{"formula": "Zr4NiIn", "sg": "P4/mcc", "case": "at 6 GPa", "xc": "DFT (r2SCAN)", "remark": "doubtful", "refractive index at 589 nm": 2.507}
{"formula": "MnWB", "sg": "P4/mbm", "case": "on the lattice of MoWB", "xc": "HISS", "net moment [μB per atom]": 1.29}
{"formula": "ordered Sr₀.₇₅Ca₀.₂₅O", "sg": "Pm3̄m, no. 221", "xc": "MACE-MPA-0 (machine-learned potential)", "bulk modulus [GPa]": 88}
{"formula": "C3H7PO2", "sg": "P-1", "xc": "r2SCAN+D3(BJ)", "density [g/cm³]": 1.337, "mean distance to the nearest neighbour [Å]": 1.202, "lattice constant a [Å]": 5.683, "lattice constant b [Å]": 6.597, "lattice constant c [Å]": 7.703, "mean distance from the P site to its 2 nearest neighbours [Å]": 1.414}
{"formula": "intermetallic Ir₃Zn₄", "sg": "R3̄m, no. 166", "xc": "hybrid DFT (HSE06)", "elastic constant C33 [GPa]": 254.5, "elastic constant C44 [GPa]": 33.54, "Poisson's ratio (Hill average)": 0.369, "longitudinal speed of sound in a polycrystal [km/s]": 4.219, "transverse speed of sound in a polycrystal [km/s]": 1.922, "elastic Debye temperature [K]": 261.9}
{"formula": "intermetallic RuCo₂Ni", "sg": "Cm, no. 8", "case": "(010) biaxial strain, ε = +3%", "xc": "DFT (r2SCAN)", "density of states within about 0.2 eV of the Fermi level [states/eV per atom]": 1.029, "mean Fermi velocity [10⁵ m/s]": 2.815, "spin polarisation near the Fermi level [%]": -51.23, "largest spin moment on one atom [μB]": 1.987}
{"formula": "C₂₂H₁₂N₂O₂S", "sg": "P1̄, no. 2", "case": "under 2 GPa pressure", "xc": "HSE06+D3(BJ)", "remark": "doubtful", "hole mass (harmonic mean over directions) [m_e]": 4.789}
{"formula": "Mg2Pt9Ru", "sg": "P4/mmm", "xc": "PET-OMat-S (machine-learned potential)", "lowest optical phonon at the zone centre (negative if imaginary) [cm⁻¹]": 52.70}
{"formula": "BaInCuTe₂Se", "sg": "Cmc2₁, no. 36", "xc": "DFT (r2SCAN)", "calculated band gap [eV]": 0.00}
{"formula": "intermetallic MgTaPtAu", "sg": "P4mm, no. 99", "xc": "DFT (PBEsol)", "volume [Å³ per atom]": 16.3}
{"formula": "PdTe (palladium telluride)", "sg": "Fm3̄m, no. 225", "experiment": "PdTe (P63/mmc): volume 21.17 Å³/atom (diffraction)", "xc": "DFT (LDA)", "volume [Å³ per atom]": 20.2}
{"formula": "TaTiMn4B2", "sg": "Amm2", "case": "+0.8% uniaxial strain along [100]", "xc": "DFT (PBEsol)", "net moment [μB per atom]": 0.13}